Simulation summary

MACE-MPA-0 (machine-learned potential) run on Cd3MgZn2O6 (cadmium magnesium zinc oxide) (#157), +1% uniaxial strain along [11-20], other dimensions held finished: lowest optical phonon at the zone centre (negative if imaginary) = 73.04 cm⁻¹
DFT-PBE run on ZnHfO3 (zinc hafnium oxide) (#161), +2% biaxial strain in the (11-20) plane (remark: doubtful) finished: energy relative to the unstrained cell = 7.425 meV/atom
DFT-PBEsol run on rutile GeO2 (P42/mnm) finished: shear modulus (Hill average) = 132.2 GPa, Young's modulus (Hill average) = 332.6 GPa, elastic constant C11 = 291.0 GPa, elastic constant C12 = 171.9 GPa, elastic constant C13 = 167.2 GPa; vs experiment: shear modulus 150 GPa (tetragonal), Young's modulus 378 GPa (tetragonal, isotropic average), C11 337.2 GPa (single crystal, ultrasonics), C12 188.2 GPa (rutile structure, 298 K), C13 187.4 GPa (single crystal, ultrasonics)
PET-OMat-S (machine-learned potential) run on OsPt2Ni (P4/mmm) finished: formation energy = 0.2 eV/atom
rev-vdW-DF2 run on SbBN2 (#156) finished: lattice constant a = 2.872 Å, lattice constant c = 21.89 Å, density = 5.116 g/cm³, mean distance to the nearest neighbour = 1.819 Å
HSE06@PBE run on BaCaHf2O6 (barium calcium hafnium oxide) (#123), at 6 GPa finished: calculated smallest direct gap = 5.530 eV
DFT-r2SCAN run on Li2BaTa2O7 (lithium barium tantalum oxide) (#139), -1.5% uniaxial strain along [110] finished: lattice constant a = 3.972 Å, lattice constant c = 18.27 Å, density = 7.205 g/cm³, mean distance to the nearest neighbour = 2.042 Å, shortest distance from Ta to its first shell of neighbours = 1.866 Å, longest distance from Ta to its first shell of neighbours = 2.174 Å
WC run on zirconium nitride (#194), -4.5% biaxial strain in the (0001) plane finished: lowest optical phonon at the zone centre (negative if imaginary) = 196.1 cm⁻¹
DFT-PBEsol run on AgCrS2 (R3m), -4.5% biaxial strain in the (0001) plane, other dimensions held finished: largest spin moment on one atom = 2.718 μB, energy relative to the unstrained cell = 45.21 meV/atom, mean in-plane stress, positive in tension = -9.768 GPa; vs experiment: unstrained AgCrS2 (R3m): ordered moment 2.66 μB (for Cr, 1.5 K, neutron powder diffraction)
PBE+D3(BJ) run on LaSbN2I2 (#25) finished: volume = 27 Å³/atom
DFT-PBEsol run on HfTaCSi (#160), at 10 GPa finished: volume = 14 Å³/atom
DFT-PBE run on cubic cadmium telluride, +2.4% biaxial strain in the (001) plane finished: density = 5.413 g/cm³, mean distance to the nearest neighbour = 2.883 Å, shortest distance from Cd to its first shell of neighbours = 2.883 Å, longest distance from Cd to its first shell of neighbours = 2.883 Å, strain normal to the (001) plane = -3.168 %; vs experiment: unstrained CdTe (F-43m): density 5.85 g/cm³ (300 K)
DFT-PBEsol run on Zr6Al2CO (#12), -1.2% biaxial strain in the (001) plane finished: density of states within about 0.2 eV of the Fermi level = 0.634 states/eV per atom, energy relative to the unstrained cell = 4.375 meV/atom, mean in-plane stress, positive in tension = -3.363 GPa
rigid-ion Morse (force field) run on Mg2SnSiO6 (#8) (remark: doubtful: it relaxed to a cell whose proportions differ from the given one's by over 8%) finished: lowest optical phonon at the zone centre (negative if imaginary) = -116.9 cm⁻¹
DFT-PBE run on Ge15Si (#156), +2.4% biaxial strain in the (0001) plane finished: strain normal to the (0001) plane = -0.800 %
PET-OMAD-S (machine-learned potential) run on CdHgSeTe (#160) finished: volume = 31 Å³/atom
DFT-PBE run on TiNbO4 (titanium niobium oxide) (#65) finished: lattice constant a = 6.683 Å, lattice constant b = 6.822 Å, lattice constant c = 2.987 Å, density = 4.994 g/cm³, mean distance to the nearest neighbour = 2.005 Å
DFT-PBE run on RuCo2NiSi8 (ruthenium cobalt nickel silicide) (#47), +2.4% shear strain between [010] and [100] finished: density of states within about 0.4 eV of the Fermi level = 0.346 states/eV per atom
MACE-MPA-0 (machine-learned potential) run on Co3Ni5B4 (cobalt nickel boride) (#38), at 4 GPa finished: volume = 9 Å³/atom
DFT-PBEsol run on CuPt-ordered In2AsSb, +0.8% biaxial strain in the (11-20) plane (remark: doubtful) finished: density of states within about 0.2 eV of the Fermi level = 0.037 states/eV per atom
PBE+U run on intermetallic Eu3AlBi3 (#64) finished: volume = 36 Å³/atom
DFT-r2SCAN run on PZT 50/50 (#123) finished: lattice constant a = 4.072 Å, lattice constant c = 8.062 Å, density = 8.066 g/cm³, mean distance to the nearest neighbour = 2.149 Å
HSE06@PBE run on BaPO3 (#14) finished: calculated smallest direct gap = 6.677 eV
revTPSS run on niobium pentoxide (#55), -0.5% uniaxial strain along [010] (remark: doubtful) finished: mean electron effective mass = 1.02 m_e; vs experiment: Nb2O5 (α): electron mass 4 m_e (oxygen-deficient, n-type, Seebeck effect)